Simulation summary

compound & space group & functional & result & experimental value \\
\hline
beryllium aluminum boride BeAlB$_4$ & Cmmm & the learned potential PET-MAD, at its own relaxed structure and not DFT's & equilibrium volume predicted by a machine-learned interatomic potential 7.86 Å³ per atom; MLFF-predicted E$_{form}$ after MLFF relaxation 0.107 eV per atom; ΔE$_{MLIP}$ vs. competing phases (all phases MLIP-relaxed) 195 meV/atom & - \\
BAsO3 & Cc & DD-RSH-CAM with spin-orbit coupling & calculated bandgap energy 7.96 eV & - \\
Ba-Tl compound BaTl$_6$ & R$\bar{3}$ & DFT-r2SCAN & photon-energy span of the hyperbolic band 0.00 eV; CIELAB chroma C*$_{ab}$ 1; CIELAB lightness 90; a* (redness/greenness) 1; CIE b* 0.00; smallest principal plasma frequency ħω_p 4.37 eV & - \\
ytterbium indium germanide Yb$_2$InGe$_2$ & P4/mbm & DFT-r2SCAN & volume 22.6 Å³ per atom & volume = 22.30 Å³/atom (120 K, diffraction) \\
barium aluminum germanide BaAl$_6$Ge$_2$ & P4/mmm & DFT-r2SCAN & volume 20.3 Å³ per atom & - \\
Co1 Li3 Mo1 O5 & P$\bar{1}$ & r²SCAN+U & heat of formation -2.00 eV per atom & - \\
calcium aluminum sulfide CaAl$_2$S$_4$ & I$\bar{4}$ & DFT-r2SCAN & high-frequency dielectric constant 4.33; frequency of the lowest Γ-point optical mode 100 cm-1; frequency of the highest optical mode at the Γ point (LO–TO splitting included) 532 cm-1 & - \\
Ca-Pd-Cd compound Ca$_2$Pd$_2$Cd & Immm & DFT-r2SCAN & phonon-limited resistivity at 300 K along the most conductive direction (r2SCAN) 5.88 μΩ-cm; ρ$_{max}$/ρ$_{min}$ over crystal directions in r2SCAN 1.79; r2SCAN electron-phonon resistivity at 77 K in the Ziman approximation 1.58 μΩ-cm; temperature coefficient of resistivity (TCR) due to electron-phonon scattering at 300 K, calculated with r2SCAN 0.349 % per K; electron transport lifetime τ$_{tr}$ at 300 K (Drude model, r2SCAN) 22.1 fs; intraband plasma energy at the r2SCAN level 5.21 eV & - \\